Simulation summary

Crystal  Symmetry  experiment  Functional  Result
Cs34Sr7S24  P1  -  r²SCAN  density 3.59 g/cm³; energy above competing phases 37 meV/atom
Lu2CSe  R-3m  -  rev-vdW-DF2  density 9.97 g/cm³; energy above competing phases -81 meV/atom
Hf2TeO6  P21  -  r²SCAN  electronic permittivity by r2SCAN 4.31
manganese(III) oxide (Mn2O3)  Pmmn  Mn2O3 (Ia-3): volume = 10.43 Å³/atom (diffraction)  r2SCAN+U  volume 10.9 Å³ per atom
LaAl3(BO3)4  R32  -  r²SCAN  net magnetic moment 0.00 μB per atom
cupric oxide (CuO)  P6222  CuO (C2/c): volume = 10.13 Å³/atom (diffraction)  r2SCAN+rVV10  volume 9.7 Å³ per atom
CaAlAsS  P3m1  -  r²SCAN  formation energy -1.42 eV per atom
Ca2PCl  R-3m  -  r²SCAN  density 2.39 g/cm³; cohesive energy 4.15 eV/atom
YMnGa  P-62m  -  r²SCAN  formation energy -0.52 eV per atom
Zn7Mn2O9  Cm  -  r2SCAN+U  volume 12.1 Å³ per atom
CuNi2(CN)3  Cmc21  -  GGA-PBEsol  largest atomic moment 0.74 μB; magnetisation 0.24 T; size of the spin polarisation at Fermi level 97 %; lead of parallel spins over the best other order 10 meV per magnetic atom
K2Cu3CoS4  C222  -  r²SCAN  density 3.94 g/cm³; energy above competing phases -6 meV/atom; cohesive energy 3.72 eV/atom; states at Fermi level 0.21 per eV per atom
ruthenium tetraphosphide (RuP4)  P21/c  -  r2SCAN+rVV10  formation energy -0.53 eV per atom
CsK2Cd3P3  P-62m  -  a fit to the RPA's screening (on r2SCAN's bands)  inverse range of the screening 1.12 Å⁻¹
LiAu3S2  R-3m  -  r2SCAN+rVV10  density 7.88 g/cm³; energy above competing phases 76 meV/atom; cohesive energy 3.55 eV/atom
AgBiOSe  P4/nmm  -  HSE06+D3  volume 18.0 Å³ per atom
tantalum pentoxide (Ta2O5)  Pmmm  Ta2O5 (phase not stated): formation enthalpy = -2090 kJ/mol (298 K)  r²SCAN  formation energy -2.98 eV per atom
Na4TiS4  P-421c  -  r2SCAN+rVV10  bulk modulus 30 GPa
TiSiSe3  R-3  -  HSE06+D3  calculated band gap 1.58 eV
CsAuF6  R-3  -  r2SCAN+rVV10  density 5.49 g/cm³; energy above competing phases -155 meV/atom; cohesive energy 2.99 eV/atom
NaTl2Pb  Fm-3m  -  r²SCAN  net magnetic moment 0.00 μB per atom
ordered AuI0.75Br0.25  Cm  -  r2SCAN+rVV10  calculated band gap 1.71 eV
FePO4  C2221  FePO4 (Pnma): ordered moment = 4.15 μB (for Fe, at 2 K, by neutron diffraction, on a powder)  r2SCAN+U  largest atomic moment 3.86 μB; magnetisation 0.00 T; lead of parallel spins over the best other order -16 meV per magnetic atom
LiSrScF6  P321  -  r²SCAN  net magnetic moment 0.00 μB per atom